Simulation summary

When LaBO3 (space group Pnma) is calculated with DD-RSH-CAM with spin-orbit coupling, the calculated Eg is 8.40 eV.

We ran r2SCAN+rVV10 on Dy2TeSe2 (space group Immm) and found that its cell volume per atom is 31.5 A^3/atom.

We ran r²SCAN on a Nb3Si(100) slab (space group I-4) and found that its surface energy is 2.48 J m-2.

When CaGaN (space group P4/nmm) is calculated with r2SCAN+rVV10, the enthalpy of formation is -0.91 eV atom⁻¹.

We ran r²SCAN on Ho3N2 (space group R-3m) (ISPIN = 1) (remark: 4f levels left out) and found that its calculated Eg is 0.00 eV.

We ran HSE on tetragonal spinel manganomanganic oxide and found that its highest Γ-point phonon frequency without LO–TO splitting (HSE06) is 675 cm-1, its HSE06 integrated intensity of the strongest infrared band is 2536 km/mol per formula unit, its summed intensity of all IR-active modes per unit volume with the HSE06 hybrid functional is 61.52 km/mol per Å³, its relative contribution of the most intense peak to the total infrared intensity at the HSE06 level is 52 % and its ν (strongest IR line, HSE06) is 488 cm-1. Experiment gives Mn3O4 (I41/amd) a highest zone-centre phonon of 660 cm⁻¹ (tetragonal spinel, single crystal, 300 K, Raman scattering).

We ran r²SCAN on ScMgZr (space group I4/mmm) and found that its largest atomic magnetic moment is 0.36 Bohr magnetons, its μ0M is 0.00 T, its absolute value of the spin polarization at EF is 0.00 % and its FM stabilisation energy against the most favourable competing order is -14 meV per magnetic atom.

When LiNb2O5 (space group C2/m) is calculated with HSE (remark: without LO-TO splitting), the highest Γ-point phonon frequency is 800 cm-1.